ZnMn2O4 in I41/amd was studied in HSEsol (remark: the highest polar mode's), where its TO phonon at Γ equals 640 cm⁻¹. Within LC-ωPBE, Cs₂AgBiBr₆ (caesium silver bismuth bromide) in Fm-3m (geometry optimized at the r²SCAN+rVV10 level) is found to have a theoretical least direct gap of 7.65 eV. Measurements on Cs2AgBiBr6 (Fm-3m) find a smallest direct gap of 2.5 eV (film, optical absorption). Within r2SCAN, zincite (zinc monoxide) is found to have a static dielectric constant of 9.0. Experimentally, it has a static permittivity of 9 (300 K, bulk). BaV₂O₆·H₂O in P2₁2₁2₁ was studied in PBE+D3, where its formation energy equals -2.24 eV per atom. hexagonal close-packed osmium was studied in revTPSS, where its volume equals 13.9 Å³ per atom. Measurements on it find a volume of 13.98 Å³/atom (diffraction). InI (indium monoiodide) in Cmcm was studied in LAK, where its volume equals 43.7 Å³ per atom. When it is measured, the volume is 37.20 Å³/atom (diffraction). Within r2SCANh, CrCl₂ (chromium dichloride) in Pnnm (remark: in its own antiferromagnetic order) is found to have a net magnetic moment of 0.00 μB per atom. Within revPBE+D3, CuAu-I-type platinum manganese is found to have a spin moment of Mn of 3.62 μB. Experiment gives it an ordered moment of 4.3 μB (powder, for Mn, 295 K, neutron diffraction). Within HSE06+D3, B1 sodium iodide is found to have a static dielectric constant of 6.2. When NaI (Fm-3m) is measured, the static permittivity is 7.3. Within HSE06, Lu5Si3 in P63/mcm is found to have a lattice constant a of 8.231 Å and a lattice constant c of 6.174 Å. In the lab, it shows a = 8.21, c = 6.14 Å (Mn5Si3 type). Within r2SCAN+rVV10, CsAg₅Te₃ in P4₂/mnm is found to have a cohesive energy of 3.03 eV per atom. RbClO₃ (rubidium chlorate) in R3m was studied in HSE06 (remark: without LO-TO splitting), where its highest zone-center phonon frequency equals 1002 cm⁻¹. B32 lithium aluminide was studied in r2SCANh, where its formation energy equals -0.20 eV per atom. When it is measured, the formation enthalpy is -48.1 kJ/mol (298 K). lacunar spinel GaNb₄S₈ was studied in PBE0, where its formation energy equals -1.17 eV per atom. ferroelectric lithium metatantalate was studied in r2SCAN, where its lattice constant a equals 5.136 Å. In the lab, it shows a = 5.154, c = 13.784 Å (rhombohedral R3c). Within G0W0 from PBE, Sm₂O₃ (samarium(III) oxide) in C2/m (single point on the r2SCAN geometry) (remark: 4f levels left out) is found to have a theoretical band gap of 5.66 eV. When Sm2O3 (B-form, C2/m) is measured, the optical gap is 5.04 eV (film, 298 K, UV absorption edge). spinel MnFe2O4 in Fd-3m was studied in vdW-DF-cx, where its lattice constant a equals 8.353 Å. In experiments on MnFe2O4 (Fd-3m), a = 8.51 Å. zinc blende indium monophosphide in F-43m was studied in vdW-DF-cx, where its bulk modulus equals 65 GPa. Experimentally, InP (F-43m) has a bulk modulus of 71 GPa (from measured elastic constants). Within MS2, L12 FePd3 in Pm-3m is found to have a volume of 14.1 Å³ per atom. GdAgGe in P-62m was studied in PBE+D3, where its formation energy equals -0.70 eV per atom. BaHgSe₂ in Pmc2₁ (geometry optimized at the r²SCAN+rVV10 level) was studied in DD-RSH-CAM with spin-orbit coupling, where its theoretical band gap equals 1.82 eV. Experiment gives it a band gap of 1.56 eV (optical diffuse reflectance spectroscopy). Within HSE06+D3, nitrate of potash phase II is found to have a volume of 15.4 Å³ per atom. As measured, it has a volume of 15.96 Å³/atom (298 K, diffraction). CsTmZnTe₃ in Cmcm (geometry optimized at the r²SCAN+rVV10 level) was studied in PBE0 (remark: 4f levels left out), where its theoretical band gap equals 2.74 eV. stibnite Sb2S3 in Pnma (on the r2SCAN+rVV10 structure) was studied in LC-ωPBE, where its theoretical band gap equals 5.90 eV. Experiment gives it a band gap of 1.7 eV (0 K).